Computed values

With PBEsol+U, we obtain for a (1 1 0)-oriented surface of K2NiO2 (potassium nickel oxide) [I4/mmm, no. 139] (11.1 Å slab) a largest spin moment on one atom of 1.470 μB.

With HSE06, we obtain for a (1 0 0)-oriented surface of UIr2Ge2 (uranium iridium germanide) [P4/nmm, no. 129] (4.1 Å slab) (remark: not the ground state; doubtful: the result may have an error that comes from the set-up or the analysis) a largest spin moment on one atom of 1.947 μB.

With r2SCAN, we obtain for the (100) surface of TlNiO3 [Pnma] (5.3 Å film) a largest spin moment on one atom of 0.854 μB.

With mBEEF, we obtain for CeAgGe [P63mc] a largest spin moment on one atom of 0.915 μB. Measurements on it find an ordered moment of 1.6 μB (for Ce, neutron powder diffraction).

Calculations on copper(II) orthovanadate [P-1, no. 2] with r²SCAN+D3(BJ)-ATM yield a largest spin moment on one atom of 0.681 μB.

Calculations on Eu substituting for Ba in BaSrZn2 [R3m] (1 in 7) with r2SCAN yield a largest spin moment on one atom of 7.004 μB.

Calculations on BaYb2NiO5 (barium ytterbium nickel oxide) [Immm, no. 71] with HSE06 (remark: 4f moments left out) yield a largest spin moment on one atom of 1.700 μB.

Calculations on Cr substituting for Ta in Ta2SnO6 [C2/c] (1 in 8) with r²SCAN+rVV10 (remark: doubtful: differences from other cells or methods may come from unequal k-meshes, smearings or other settings) yield a largest spin moment on one atom of 1.612 μB.